We ran HSE06 on the (11-20) surface of MgZn3Se3Te [P3m1] (4.1 Å film) and found that its calculated minimum direct energy gap is 3.685 eV. When a (100) slab of Al2Ga3InN6 [C2] (4.8 Å thick film) is calculated with HISS+SOC, the calculated minimum direct energy gap is 3.067 eV. We ran HSE03 on BiSb2GaTe6 [Cm] and found that its calculated minimum direct energy gap is 0.622 eV. We ran HSE06 on Ge2Si [P21] and found that its calculated minimum direct energy gap is 1.386 eV. As measured, TeZn (F-43m) has a band gap of 2.26 eV. We ran GGA-PBEsol on TeZn [P4_2/mnm] and found that its calculated minimum direct energy gap is 1.353 eV. Experiment gives KPb2C2O6F (P63/mmc) a band gap of 3.9 eV (UV-vis absorption edge). We ran HSE06+D3 on KPb2C2O6F [P63/mmc] and found that its calculated minimum direct energy gap is 4.774 eV and its hole effective mass (harmonic mean over directions) is 0.936 m_e. We ran HSE06 on a (100) slab of BeSe4Zn3 [I-42m] (8.3 Å thick film) and found that its calculated minimum direct energy gap is 1.919 eV. When AuRbS2Se [C2/c] is calculated with sX-LDA, the calculated minimum direct energy gap is 2.206 eV.